compound  symmetry  system  lab value  method  remark  result
CaZrPd₄P₄  #12  -  -  r2SCAN meta-GGA  -  shortest Ca–neighbor distance in the first coordination shell 3.088 Å; distance from calcium to the furthest atom in its first coordination sphere 3.218 Å
ordered Sn₀.₅Ge₀.₅  #156  -1% biaxial strain in the (0001) plane  -  r2SCAN meta-GGA  -  a 4.273 Å; cell length c 14.37 Å; D_calc 5.590 g cm⁻³; mean nearest-neighbor separation 2.592 Å; shortest Ge–neighbor distance in the first coordination shell 2.487 Å; distance from germanium to the furthest atom in its first coordination sphere 2.655 Å
wurtzite SiGe  P63mc  -  -  HSE06@PBE  -  theoretical minimum direct band gap 1.075 eV
Ge-III  -  -  -  RPBE  -  theoretical band gap 0.23 eV
MgTe  Fm-3m  +1% biaxial strain in the (001) plane  unstrained MgTe (phase not stated): density 3.86 g/cm³ (hexagonal)  DFT (PBEsol)  -  D_calc 4.826 g cm⁻³; mean nearest-neighbor separation 2.938 Å; shortest Te–neighbor distance in the first coordination shell 2.938 Å; distance from tellurium to the furthest atom in its first coordination sphere 2.982 Å; εzz (z normal to the (001) plane) -0.497 %
SrNbO3  Imma  at 5 GPa  SrNbO3 (Pnma) at ambient pressure: volume 13.07 Å³/atom (diffraction)  DFT (PBE)  -  cell volume per atom 13.0 Å3/atom
19H-SiC  -  +1% biaxial strain in the (10-10) plane  unstrained SiC (2H, P63mc): band gap 3.3 eV (indirect)  DFT (PBE)  -  theoretical band gap 1.82 eV
Li₄NBr  #215  -  -  revPBE  -  cell volume per atom 22.5 Å3/atom
CoGe₂  #64  -  -  DFT (PBE)  -  density of states N(E) averaged over approximately EF ± 0.4 eV 0.405 states/eV per atom
anatase HfO₂  -  -  HfO2 (phase not stated): smallest direct gap 5.9 eV  mBJ  -  theoretical minimum direct band gap 6.312 eV
SnS₂  -  nanosheet, +3% biaxial strain in its plane  -  PBEsol+D3(BJ)  -  CBM effective mass 0.37 m_e
TaV₄WC₆  #174  -1.6% biaxial strain in the (0001) plane  -  PET-OMat-S (machine-learned potential)  -  cell volume per atom 9.6 Å3/atom
RuCo₁₁  #25  -  -  MACE-MPA-0 (machine-learned potential)  without LO-TO splitting  highest-frequency Γ mode without LO–TO splitting 249 cm-1
C11b MoGe₂  -  -0.5% biaxial strain in the (001) plane  unstrained MoGe2 (Pnma): volume 15.65 Å³/atom (diffraction)  r2SCAN meta-GGA  -  cell volume per atom 14.9 Å3/atom
NiO  Fm-3m  -  a = 4.168 Å (NaCl type, defective or distorted structure), density 6.809 g/cm³ (bunsenite, X-ray)  DFT (PBEsol)  not the ground state  a 4.111 Å; D_calc 7.143 g cm⁻³; mean nearest-neighbor separation 2.055 Å; shortest Ni–neighbor distance in the first coordination shell 2.055 Å; distance from nickel to the furthest atom in its first coordination sphere 2.055 Å
GeF₂  #19  -4.5% biaxial strain in the (100) plane  -  rev-vdW-DF2  -  distance from fluorine to the furthest atom in its first coordination sphere 1.916 Å; εzz (z normal to the (100) plane) 8.940 %
B1 CrN  -  -  ordered moment 2.4 μB (for Cr, in the orthorhombic phase below the Néel point, by neutron diffraction)  LDA (VWN)  not the ground state  density of states N(E) averaged over approximately EF ± 0.2 eV 0.957 states/eV per atom; average Fermi velocity 3.045 10⁵ m/s; spin polarization P close to the Fermi level 31.08 %; maximum atom-resolved spin moment 1.423 μ_B
PtOS  #129  -  -  WC  -  lowest optical phonon frequency at Γ (imaginary shown as negative) -345.2 cm-1
CoNiGe₄  #166  +1% uniaxial strain along [0001]  -  SevenNet-l3i5 (machine-learned potential)  -  cell volume per atom 15.0 Å3/atom
ordered Ta₀.₈Nb₀.₂N  #38  -3% biaxial strain in the (001) plane  -  DFT (PBEsol)  -  density of states N(E) averaged over approximately EF ± 0.2 eV 0.064 states/eV per atom; ΔE vs. the undeformed cell 53.01 meV/atom; average in-plane normal stress (+ tensile, − compressive) -27.40 GPa
RhPt₂Ni  #156  -  -  LAK  -  density of states N(E) averaged over approximately EF ± 0.2 eV 0.750 states/eV per atom; average Fermi velocity 4.531 10⁵ m/s; spin polarization P close to the Fermi level -50.53 %; maximum atom-resolved spin moment 1.231 μ_B
ordered Hf₀.₇₅Zr₀.₂₅Se₂  #12  +2% biaxial strain in the (100) plane  -  PET-OMat-S+D3(BJ) (machine-learned potential)  -  cell volume per atom 25.0 Å3/atom
ordered Mg₀.₅Zn₀.₅O  #65  +1.6% biaxial strain in the (001) plane  -  PET-OMAD-S (machine-learned potential)  -  cell volume per atom 12.6 Å3/atom
InSbSeTe₂  #160  on the lattice of BiSbSeTe2  -  PBE+D3(BJ)  doubtful: the gap is so narrow that the bands may be crossed or inverted  theoretical minimum direct band gap 0.215 eV
ScAu₂  #191  at 3 GPa  -  r2SCAN meta-GGA  -  density of states N(E) averaged over approximately EF ± 0.2 eV 0.700 states/eV per atom; average Fermi velocity 4.567 10⁵ m/s
ZnGa₂S₄  #227  -  -  PBE+D3(BJ)  -  cell volume per atom 18.5 Å3/atom
TaNb₂CN₂  #71  -  -  DFT-LDA  -  cell volume per atom 10.6 Å3/atom
Sn5Si7  Cm  -  -  DFT (PBE)  doubtful: the gap is so narrow that the bands may be inverted  CBM effective mass 0.23 m_e
ordered Hf₀.₄Ti₀.₆N  #12  -1.6% biaxial strain in the (001) plane  -  DFT (PBEsol)  -  cell volume per atom 10.0 Å3/atom
Ca₂Ni₂Ta₃O₁₀  #42  -  -  r2SCAN meta-GGA  -  magnetic moment per atom 0.13 Bohr magnetons per atom
demicheleite-(Cl) (BiSCl)  -  -  volume 25.79 Å³/atom (diffraction)  PBE+D3(BJ)  -  cell volume per atom 25.2 Å3/atom
Ag2HgO2  I4/mmm  -  -  r2SCAN meta-GGA  -  theoretical band gap 0.00 eV